Calculated properties

According to PET-OMAD-S (machine-learned potential), Au₃Cu₂ (space group No. 166) has a formation energy from the elements of 0.03 eV atom⁻¹.
At the LDA level, Fe₇Ni (space group No. 47) (remark: doubtful: it includes the strain energy of another functional's geometry) shows a formation energy from the elements of 0.03 eV atom⁻¹.
At the BEEF-vdW level, Cu2Au3Ge (space group Cmmm) shows a formation energy from the elements of 0.04 eV atom⁻¹.
According to r2SCAN+rVV10, Sn₂As₂Te₅ (space group No. 156) (P3m1 atomic arrangement with 36% mixed pairs) has a formation energy from the elements of -0.11 eV atom⁻¹.
At the PBEsol level, Ba₂LuInAu₂Te₆ (space group No. 12) shows a formation energy from the elements of -0.93 eV atom⁻¹.
At the PBEsol level, TiZr₂CrN₄ (space group No. 160) shows a formation energy from the elements of -1.53 eV atom⁻¹.
According to PET-OMat-S (machine-learned potential), Mo6CoMn2Ni3 (space group P4mm) has a formation energy from the elements of 0.06 eV atom⁻¹.
According to optPBE-vdW, La4Ga3Sn (space group Pmm2) has a formation energy from the elements of -0.66 eV atom⁻¹.
According to r²SCAN, Pd₂Cu₇Sn₃ (space group No. 44) has a formation energy from the elements of -0.10 eV atom⁻¹.
At the WC level, Ag3AsO4 (space group C2/c) (remark: doubtful: it includes the strain energy of another functional's geometry) shows a formation energy from the elements of -0.55 eV atom⁻¹. In the lab, Ag3AsO4 (P-43n) shows a formation enthalpy of -634.3 kJ/mol (298 K).
At the PET-OMat-S (machine-learned potential) level, Hf₂PtSi₂ (space group No. 71) shows a formation energy from the elements of -0.95 eV atom⁻¹.
At the r2SCAN+rVV10+SOC level, HfZr₃Pb₂As₂ (space group No. 187) (remark: doubtful: it includes the strain energy of another functional's geometry) shows a formation energy from the elements of -0.79 eV atom⁻¹.
At the LDA level, ordered Rb₀.₅K₀.₅P₃ (space group No. 124) (remark: doubtful: it includes the strain energy of another functional's geometry) shows a formation energy from the elements of 0.20 eV atom⁻¹.
According to r²SCAN, Hf₂RuPdP₂ (space group No. 115) has a formation energy from the elements of -0.87 eV atom⁻¹.
At the PBEsol level, MnNi5Al4 (space group P4/mmm) shows a formation energy from the elements of -0.54 eV atom⁻¹.
According to LDA, TlNa₂AgO₂ (space group No. 139) has a formation energy from the elements of -1.04 eV atom⁻¹.
According to PET-OMat-S (machine-learned potential), V₁₁Cu (space group No. 71) has a formation energy from the elements of 0.03 eV atom⁻¹.
According to r2SCAN+rVV10, Pt4Cu5Al3 (space group P3m1) (remark: doubtful: it includes the strain energy of another functional's geometry) has a formation energy from the elements of -0.48 eV atom⁻¹.
At the PBEsol level, Y2ScIrAl3Sn2 (space group Amm2) shows a formation energy from the elements of -0.81 eV atom⁻¹.
According to MACE-MPA-0 (machine-learned potential), Mn₃Ta₅ (space group No. 123) has a formation energy from the elements of -0.22 eV atom⁻¹.
At the PET-MAD-S 1.6 (machine-learned potential) level, β-SrSi₂ (space group No. 141) shows a formation energy from the elements of -0.43 eV atom⁻¹. Experiment gives it a formation enthalpy of -120.9 kJ/mol (298 K, Knudsen effusion mass spectrometry and weight loss).
At the TM level, Zr6CuP2 (space group P-62m) shows a formation energy from the elements of -0.79 eV atom⁻¹.
According to r²SCAN, wolframite-type ScNbO₄ has a formation energy from the elements of -3.41 eV atom⁻¹.
According to HSE06, Al₄SiGeS₁₀ (space group No. 1) (remark: doubtful: it includes the strain energy of another functional's geometry) has a formation energy from the elements of -0.85 eV atom⁻¹.
At the HSE06 level, GaSb₂Se (space group No. 12) (starting from the C2/m structure) (remark: doubtful: it includes the strain energy of another functional's geometry) shows a formation energy from the elements of -0.25 eV atom⁻¹.
According to r²SCAN, SrBi₂NbO₆ (space group No. 146) has a formation energy from the elements of -2.13 eV atom⁻¹.
According to PBEsol, Ti₃IrPt₂Si₃ (space group No. 156) has a formation energy from the elements of -0.61 eV atom⁻¹.
According to optB86b-vdW, CrW3C2N2 (space group P-6m2) has a formation energy from the elements of -0.30 eV atom⁻¹.
According to SevenNet-l3i5 (machine-learned potential), TaCr₅ (space group No. 65) has a formation energy from the elements of 0.06 eV atom⁻¹.
At the r²SCAN level, BaPbHf2O6 (space group Pmm2) shows a formation energy from the elements of -3.30 eV atom⁻¹.
According to PBEsol, TiV2AlC2 (space group P63/mmc) has a formation energy from the elements of -0.71 eV atom⁻¹.
According to WC, CaWO₄ (space group No. 13) (remark: doubtful: it includes the strain energy of another functional's geometry) has a formation energy from the elements of -2.76 eV atom⁻¹. Experiment gives CaWO4 (I41/a) a formation enthalpy of -392.5 kcal/mol, or -2.837 eV/atom (298 K).